[r²SCAN] NiPtAs in P-62m: volume per atom = 14.5 Å³ per atom
[HSE06] Ba2NiRhO6 in Fm-3m: magnetic moment per atom = 0.50 μB per atom
[HSE06] Sm₄Fe₃TiO₁₂ in P-1 (remark: 4f levels left out): calculated direct gap Eg^dir = 1.78 eV
[r2SCAN with spin-orbit coupling, self-consistent] OsSBr₉ in R3: magnetic anisotropy energy density K calculated self-consistently with r²SCAN = 2.12 MJ/m³, MAE per magnetic atom (r2SCAN, self-consistent) = 4.923 meV
[r2SCAN+rVV10] alpha-PbO2-type SnO2 in Pbcn: calculated band gap Eg = 2.13 eV [experiment: SnO2 (Pbcn): band gap = 3.74 eV (film, optical transmission)]
[r²SCAN] YPd₂Cu₃ in Imm2: magnetic moment per atom = 0.00 μB per atom
[r2SCAN+D4] O in C2/m: volume per atom = 11.7 Å³ per atom
[r²SCAN] NaCl2 in C2/m: formation enthalpy = -1.39 eV per atom
[r²SCAN] CaGeSiO5 in C2/c: volume per atom = 10.8 Å³ per atom
[HSEsol] Na₂CuAs in Cmcm: magnetic moment per atom = 0.00 μB per atom
[r2SCAN+rVV10] SrPb₂(PF₆)F₅ in P1: volume per atom = 15.7 Å³ per atom
[r²SCAN] ScNiSi in P-62m: volume per atom = 14.5 Å³ per atom [experiment: ScNiSi (Pnma): volume = 14.81 Å³/atom (diffraction)]